GdMnGe (Pnma): theory against experiment

Volume: calculated: DFT (r2SCAN) 20.44 Å³/atom | lab: 20.21 Å³/atom (diffraction)